LiRbH$_{2}$Br$_{2}$Cl$_{2}$ (space group C2, monoclinic) / HSEsol / computed smallest direct gap 5.568 eV
CsScS2 (space group P63/mmc), at 0.5 GPa / DD-RSH-CAM / computed smallest direct gap 4.183 eV
monoclinic Al4H4Li3Rb (space group Pm, no. 6), on the lattice of RbLi3Ga4H4 / ωB97X / computed smallest direct gap 4.742 eV
ordered Si$_{0.3}$Ge$_{0.7}$ (space group I$\bar{4}$m2, tetragonal), +0.8% [100] uniaxial strain / HSE06 / computed smallest direct gap 0.865 eV / strain-induced change in total energy 0.515 meV atom⁻¹ / uniaxial normal stress (compression negative) 1.265 GPa
strontium peroxide (space group I4/mmm, tetragonal), +1% [100] uniaxial strain / r2SCAN / computed smallest direct gap 3.440 eV
zinc telluride (space group P6$_{4}$22, hexagonal), under an applied pressure of 8 GPa / TPSSh / computed smallest direct gap 1.796 eV [expt.: ZnTe (F-43m) at ambient pressure: band gap = 2.3 eV (bulk)]
Ge$_{4}$SPoTe$_{2}$ (space group Fmm2, orthorhombic), +2.4% (001) biaxial strain, out-of-plane dimension fixed / r2SCAN / computed smallest direct gap 0.501 eV
IrPTe (space group P2$_{1}$/c, monoclinic) / RS-DDH / computed smallest direct gap 1.341 eV
AuAgSrSiTe$_{3}$Se (space group P1, triclinic) / GW (G₀W₀@PBE) / computed smallest direct gap 1.278 eV
K2TiBr4I2 (space group C2/m), at 3 GPa / DD-r²SCANH / computed smallest direct gap 2.538 eV / median photon energy of the optical transitions 6.651 eV
Zn$_{3}$SeTe$_{2}$ (space group C222, orthorhombic) / LC-ωPBE / computed smallest direct gap 5.966 eV
MgBaNH (space group P6$_{3}$mc, hexagonal) / LDA / computed smallest direct gap 2.098 eV
carbon dioxide (space group Pnma, orthorhombic) / TPSS / computed smallest direct gap 7.152 eV
KRbSe2O8F2 (space group P1), -2% biaxial strain in the (010) plane / HSEsol / computed smallest direct gap 5.200 eV
Bi7SbSe12 (space group Pm) / PBEsol+D3 / computed smallest direct gap 1.004 eV
ordered Al$_{0.5}$Ga$_{1.5}$O$_{3}$ (space group R3, rhombohedral), +2% (0001) biaxial strain / r2SCAN / computed smallest direct gap 3.865 eV [expt.: Al0.5Ga1.5O3 (alloy, monoclinic beta, C2/m): band gap = 5.15 eV (film, XPS energy loss onset)]
C$_{8}$H$_{6}$Te$_{2}$ (space group P2$_{1}$/c, monoclinic) / OFR2 / computed smallest direct gap 2.182 eV
SnZnCu$_{2}$Se$_{2}$Te$_{2}$ (space group C2, monoclinic), +2.25% [001] uniaxial strain / r2SCAN (remark: doubtful: the gap is so narrow that the bands may be crossed or inverted) / computed smallest direct gap 0.081 eV
Au$_{2}$KAs (space group Cmcm, orthorhombic) / HSE06 / computed smallest direct gap 1.765 eV
In2Al5GaTe4S4 (space group Cm), +3.6% biaxial strain in the (100) plane / PBEsol+D3(BJ) / computed smallest direct gap 0.277 eV
NaHgPbSb (space group F-43m) / LAK / computed smallest direct gap 0.611 eV
C$_{7}$H$_{4}$Br$_{2}$Se (space group P2$_{1}$/m, monoclinic) / RS-DDH / computed smallest direct gap 2.346 eV
CaBi2TiO6 (space group R3), at 16 GPa / HSE06 / computed smallest direct gap 3.836 eV
scheelite-type YVO4 (space group I41/a), at 6 GPa / r²SCAN0 / computed smallest direct gap 5.574 eV [expt.: YVO4 (I41/amd) at ambient pressure: band gap = 3.8 eV]
HgPbSSe (space group P3m1, trigonal) / GW (G₀W₀@HSE06) / computed smallest direct gap 1.559 eV
Mg2Sn3O8 (space group C2/m) / PBEsol / computed smallest direct gap 2.575 eV
Al$_{3}$GaBN$_{5}$ (space group Cm, monoclinic) / HSE06 / computed smallest direct gap 4.772 eV
AgCuBi$_{2}$O$_{4}$ (space group P$\bar{6}$m2, hexagonal), keeping the Y$_{2}$CuAgO$_{4}$ lattice / B3PW91 / computed smallest direct gap 3.003 eV
Cu2ZnSiS2Se2 (space group Fmm2), at 8 GPa / GW (G₀W₀@HSE06) / computed smallest direct gap 2.443 eV
anti-K2NiF4-type Bi$_{2}$Ca$_{4}$O / SOGGA11-X / computed smallest direct gap 3.280 eV
Cu3AgZn2Si2Te8 (space group C2), +0.5% biaxial strain in the (010) plane / ωB97X / computed smallest direct gap 5.154 eV / median photon energy of the optical transitions 9.074 eV
USbAsO$_{6}$, 2D form, isotropic in-plane strain of +3% / PBEsol / computed smallest direct gap 2.075 eV